DFT results

CdZnSi2P4 (I-4), K on Cd's site | r²SCAN, against HSE06's band edges | donor level below the CBM: 1.21 eV | acceptor level above the VBM: 0.92 eV | ionisation energy of the defect's deepest level with respect to the closer band edge: 0.92 eV
Dy2MgSnO6 (P21/c) | r2SCAN | V/N: 11.9 Å^3/atom
CsAlTe3 (P21/c) | r²SCAN+rVV10 | bulk modulus: 13 GPa
Gd2B4O9 (P-1) | r2SCAN | rigidity modulus: 87 GPa | modulus of elasticity in tension: 221 GPa
Zr5Tl2C3 (R-3m) | r2SCAN | bulk modulus: 137 GPa
Mg3MnTe4 (I-42m) | HSE06 | calculated smallest valence-to-conduction band separation at the same k-point: 3.21 eV
PbFCl-type lanthanum fluorosulfide, (0 0 1) slab | band alignment in G0W0 (on r²SCAN's bands) | G0W0 ionization potential of the most stable surface: 7.46 eV | electron affinity χ at the G_0W_0 level: 4.43 eV
AlSiCN (P3m1) | PBEsol | crystal density: 3.23 g/cm³ | ΔE vs. competing phases: 34 meV/atom
K2Pb2O3 (I213) | r²SCAN+rVV10 | V/N: 20.8 Å^3/atom; vs measured: volume = 21.31 Å³/atom (diffraction)
LaCoGe (P4/nmm), (0 0 1) slab, slab: large | r2SCAN | ΔE_ads(OH) at the r²SCAN level: -1.41 eV
Ca2Co3O8 (C2/m) | PBEsol | bulk modulus: 149 GPa
Mg3Ga2Se6 (R3) | r²SCAN+rVV10 | rigidity modulus: 17 GPa | modulus of elasticity in tension: 44 GPa